DFT results

## In3Ti8O17 (C2/m, No. 12)
DFT-r2SCAN results
elastic shear modulus: 49 GPa
elastic modulus: 131 GPa

## WMo2Te6 (Pmn21, No. 31)
r2SCAN+rVV10 results
formation enthalpy: -0.23 eV/atom

## LaB3N (I4/mmm, No. 139), (112)-oriented surface
DFT-r2SCAN results
surface energy γ: 1.30 J/m^2

## copper selenophosphate (Cu3PSe4) (Pmn21, No. 31)
DFT-HSE06 results
calculated band gap: 1.08 eV
experiment: band gap = 1.35 eV (optical band gap)

## LiSrCaMg2AlN4 (C2/m, No. 12)
DFT-r2SCAN results
bulk modulus: 108 GPa

## Sn2OI2 (C2/m, No. 12), (11-2)-oriented surface
HSE06, with the vacuum from r2SCAN+rVV10 results
EA (HSE06, most stable surface): 3.29 eV

## germanium selenide (GeSe) (Ama2, No. 40)
r2SCAN+D4 results
bulk modulus: 23 GPa
experiment: GeSe (Pnma): bulk modulus = 37.9 GPa

## Fe2P-type Pt2Ge (P-62m, No. 189)
DFT-r2SCAN results
ρ_calc: 16.55 g cm⁻³
signed distance to the hull of all other phases (positive above): 68 meV per atom
crystal binding energy relative to isolated atoms: 5.44 eV/atom
density of states at the Fermi energy: 0.19 per eV per atom

## strontium metatantalate (SrTa2O6) (I4/mmm, No. 139), (201)-oriented surface
DFT-r2SCAN results
surface energy γ: 1.59 J/m^2

## Mg2Ti5N4 (P-3m1)
DFT-r2SCAN results
formation enthalpy: -1.44 eV/atom

## Os3Ga2Sb5 (I-43m, No. 217)
DFT-HSE06 results
calculated band gap: 0.84 eV

## BaSrAl2Ge2N6 (Pc)
DFT-HSE06 results
net magnetization: 0.00 μB per atom

## In5Os(BO3)6 (P321, No. 150)
DFT-r2SCAN results
ρ_calc: 6.00 g cm⁻³
signed distance to the hull of all other phases (positive above): 45 meV per atom
crystal binding energy relative to isolated atoms: 5.76 eV/atom

## Rb2Cu3O4 (C2/m)
r2SCAN+U results
largest atomic magnetic moment: 0.64 μB
spontaneous magnetization: 0.00 T
ferromagnetic stabilization energy relative to the lowest competing magnetic order: -98 meV per magnetic atom

## (C16H17ONTe)(C16H17O2N) (P1, No. 1), (11-1)-oriented surface
r2SCAN+D4 results
surface energy γ: 0.11 J/m^2

## Cs2La4Y2Ge5Se7 (P1, No. 1)
DFT-r2SCAN results
net magnetization: 0.00 μB per atom

## PtSn4 (Ccce, No. 68)
DFT-r2SCAN results
bulk modulus: 70 GPa

## vanadium monosulfide (VS) (P63/mmc, No. 194)
r2SCAN+rVV10 results
bulk modulus: 100 GPa

## Cs2Li2SeS (Pmma, No. 51)
DFT-HSE06 results
calculated band gap: 3.46 eV

## stannite CuZn2InS4
DFT-HSE06 results
net magnetization: 0.00 μB per atom

## ilmenite-type ZnMnO3
r2SCAN+U results
formation enthalpy: -1.82 eV/atom

## YFe11Si (Imm2, No. 44)
DFT-PBEsol results
volume: 12.0 Å^3/atom

## cubic perovskite CaNiH3
DFT-r2SCAN results
bulk modulus: 101 GPa

## Re7CN2 (P-6m2, No. 187)
DFT-PBEsol results
calculated band gap: 0.00 eV

## BiIn2O3F3 (P-1)
DFT-r2SCAN results
formation enthalpy: -2.15 eV/atom

## Ra3Sn2Te6 (R-3c), compare: mixture
DFT-PBEsol results
GGA-PBEsol atomic volume: 42.81 Å^3/atom
energy of formation ΔE_f (GGA-PBEsol): -0.939 eV/atom

## RaBa23Bi15O60(NO4) (R3m)
DFT-PBEsol results
formation enthalpy: -1.77 eV/atom

## dolomite CaMg(CO3)2 (R-3)
r2SCAN+U results
bulk modulus: 99 GPa
experiment: bulk modulus = 94 GPa (single crystal, single-crystal X-ray compression)

## BiZn2O2(PO4) (Pnma, No. 62), (301)-oriented surface
DFT-r2SCAN results
surface energy γ: 0.76 J/m^2

## Cu2Ga2TeSe3 (C2, No. 5)
DFT-r2SCAN results
r2SCAN-calculated ε_inf: 10.24

## Li2SrBr4 (Imma, No. 74)
DFT-r2SCAN results
ρ_calc: 3.41 g cm⁻³
signed distance to the hull of all other phases (positive above): 46 meV per atom
crystal binding energy relative to isolated atoms: 3.45 eV/atom

## Sr4HfO6 (R-3c, No. 167)
DFT-r2SCAN results
average surface energy γ_avg of the Wulff particle: 0.98 J/m^2
largest {hkl} Wulff area fraction: 44 %
equilibrium crystal shape (ECS) flatness: 1
particle elongation (Gibbs–Wulff construction): 1.4
sphericity Ψ of the equilibrium particle shape: 0.94
E_form (5 nm NP): -3.093 eV/atom